crystal, space group, theory, volume per atom [Å^3/atom], measured
Al4InGaP4As2, Cm, MACE-MPA-0 (machine-learned potential), 22.5, -
BaPd2Ag4, I4/mmm, PBEsol, 19.2, -
Ti8Ta, I4/mmm, PBEsol, 16.8, -
Ta6SnAu, Pm-3, PET-MAD-S 1.6 (machine-learned potential), 18.0, -
Cu2HgGeSe2Te2, Fmm2, r2SCAN, 25.9, -
Sc2GaSn3, I4_1/amd, r2SCAN, 22.1, -
SnSi2Ge6C, Cm, PBEsol, 20.7, -
Ba3MoO6, C2/m, r2SCAN, 16.9, -
In5SnAs3Te, P1, r2SCAN, 31.5, -
β-TaNO, -, r2SCAN, 10.7, volume 10.66 Å³/atom (diffraction)
CaRh2Si2, I4/mmm, r2SCAN, 16.6, -
LaBiFe2O6, R32, MACE-MPA-0 (machine-learned potential), 12.5, -